ScNi₂Cu₄ (space group I4/mmm), Ta_Sc, 1 in 4 by DFT (PBEsol) → ΔE_sub 1.78 eV
In₈Bi₄SeS₃ (space group C222) by HISS → DOS near EF (about ±0.4 eV) 0.249 states/eV per atom
Heusler Zr₂TiAl by r²SCAN+D3(BJ)-ATM → total magnetic moment per atom 0.62 μB/atom
Sr₃Bi₂ (tristrontium dibismuthide) (space group P3̄m1), Ge_Bi, 1 in 12 by hybrid DFT (HSE06) → calculated energy separation between the highest filled and lowest empty states 0.211 eV, net magnetic moment of the simulation cell (spin only) 1 μB, largest on-site spin moment 0.409 μB
YZn2Al2 (space group I4/mmm) by GAM → ΔHf -0.13 eV atom⁻¹
TaW₂Mo (space group F4̄3m) by DFT (LDA) (remark: doubtful: it includes the strain energy of another functional's geometry) → ΔHf -0.10 eV atom⁻¹
Ta2Nb7 (space group C2/m), W substituting for Nb (site 1 of 4), 1 in 28 by SOGGA11 → DOS near EF (about ±0.4 eV) 1.376 states/eV per atom
K₃Cl₂I (space group P3̄m1) by DFT (PBEsol) → ΔHf -1.86 eV atom⁻¹
Ag₂Cu₅(112̄0) slab (space group R3̄m), 4.0 Å film by DFT (r2SCAN) → mean nearest-neighbor separation 2.478 Å, film thickness measured between the outermost atomic centers 2.979 Å, minimum atomic pair distance r_min 2.340 Å
Ca₃MgO₄ (space group P4/mmm), N_O (next to 6 Ca), 1 in 16 by DFT (r2SCAN) → net magnetic moment of the simulation cell (spin only) 0.999 μB, largest on-site spin moment 0.541 μB
NbTe₄ (niobium tetratelluride) (space group P4/mcc) by HISS+SOC → atomic volume 29.2 Å³/atom; vs lab value: volume 28.88 Å³/atom (diffraction)
Co3Pt2Al (space group P4/mmm), (101) surface, 10.4 Å film by rev-vdW-DF2 → total magnetic moment per atom 0.79 μB/atom